r2SCAN run on tetragonal Y5CuTe4 (space group No. 87) (remark: without scattering by electrons; metallic, and in good metals electrons carry most of the heat; the lattice part leaves out scattering by electrons, so may be too high) finished: lattice thermal conductivity along a at 300 K by the Boltzmann equation in r2SCAN = 5.35 W/(m K), lattice thermal conductivity along b at 300 K by the Boltzmann equation in r2SCAN = 5.35 W/(m K), lattice thermal conductivity along c at 300 K by the Boltzmann equation in r2SCAN = 9.36 W/(m K), mean lattice thermal conductivity with one isotope of each element at 300 K by the Boltzmann equation in r2SCAN = 6.79 W/(m K), lattice thermal conductivity in its best direction at 300 K by the Boltzmann equation in r2SCAN = 9.36 W/(m K)
HSE06 run on monoclinic HgZn2Se3 (space group No. 9) finished: calculated band gap = 1.44 eV
PBEsol run on LiPtGe (space group Pnma) finished: formation energy = -0.63 eV/atom
HSE06 run on tetragonal NbSiO4 (space group No. 141) finished: calculated least direct gap = 2.58 eV
r2SCAN+rVV10 run on tetragonal Zn8Te7Se (space group No. 111) finished: formation energy = -0.56 eV/atom
the bands' velocities (r2SCAN, with PBEsol's spin-orbit correction) run on milotaite (PdSbSe) finished: plasma energy in r2SCAN = 2.89 eV
r2SCAN run on RbSbTeO6 (space group Imma) finished: magnetic moment = 0.00 μB/atom
an optimally tuned hybrid (PBE-based, with a spin-orbit correction) run on monoclinic BaTi(PO4)2 (space group No. 15) finished: calculated excess of the least direct gap over the band gap, by the optimally tuned hybrid = 0.02 eV
HSE06 run on half-Heusler HfPtSn finished: calculated least direct gap = 2.47 eV, calculated band gap with spin-orbit coupling = 1.14 eV
r2SCAN run on In3AlO6 (space group R-3) finished: bulk modulus = 181 GPa
r2SCAN run on triclinic Gd3AlO6 (space group No. 2) finished: bulk modulus = 149 GPa
r2SCAN+rVV10 run on trigonal Cs2Ga6Ge3Te14 (space group No. 164) finished: formation energy = -0.50 eV/atom
r2SCAN+U run on tetragonal Fe4O5 (space group No. 87) finished: magnetic moment = 0.00 μB/atom
r2SCAN run on tetragonal Zn2SnO4 (space group No. 91) finished: shear modulus = 65 GPa, Young's modulus = 172 GPa
r2SCAN+rVV10 run on trigonal PtSe2 (space group No. 164), temperature: 300 (remark: without scattering by electrons) finished: lattice thermal conductivity in its best direction at 300 K by the Boltzmann equation in r2SCAN = 53.97 W/(m K), mean lattice thermal conductivity with one isotope of each element at 300 K by the Boltzmann equation in r2SCAN = 39.20 W/(m K), lattice thermal conductivity along a at 300 K by the Boltzmann equation in r2SCAN = 53.97 W/(m K), lattice thermal conductivity along b at 300 K by the Boltzmann equation in r2SCAN = 53.97 W/(m K), lattice thermal conductivity along c at 300 K by the Boltzmann equation in r2SCAN = 2.98 W/(m K) [experiment: thermal conductivity = 40.42 W/(m K) (in the basal plane, 59 nm thick flake, from Eg mode, optothermal Raman), thermal conductivity = 4.6 W/(m K) (give or take 0.7, along c, at room temperature, by frequency-domain thermoreflectance, on a bulk crystal)]
r2SCAN run on CdAlSbSe (space group I212121) finished: formation energy = -0.51 eV/atom
r2SCAN+rVV10 run on alpha-SnSe (space group No. 62), (100) face finished: surface energy = 0.27 J/m2
HSE06+D3 run on Sb2S3 (space group P21/c) finished: volume = 23.9 Å³/atom [experiment: Sb2S3 (Pnma): volume = 24.38 Å³/atom (293 K, diffraction)]
r2SCAN+rVV10 run on monoclinic CsGaSe3 (space group No. 14) finished: density = 4.60 g/cm³, energy above competing phases = 5 meV/atom, cohesive energy = 3.32 eV/atom
r2SCAN run on chalcopyrite AgAlTe2 finished: shear modulus = 17 GPa, Young's modulus = 47 GPa
r2SCAN+rVV10 run on Ba4SbAsO (space group I4mm) finished: density = 5.23 g/cm³, energy above competing phases = -6 meV/atom, cohesive energy = 4.32 eV/atom
HSE06 run on dolomite-type BaSn(BO3)2 finished: lattice thermal conductivity in its best direction at 300 K by the Boltzmann equation in HSE06 = 5.53 W/(m K)
HSE06+D3 run on orthorhombic Be(OH)2 (space group No. 19) finished: calculated band gap = 7.69 eV
r2SCAN run on Sr2NdMn2O7 (space group I4/mmm) finished: density = 6.10 g/cm³, energy above competing phases = -1 meV/atom, states at Fermi level = 0.08 per eV per atom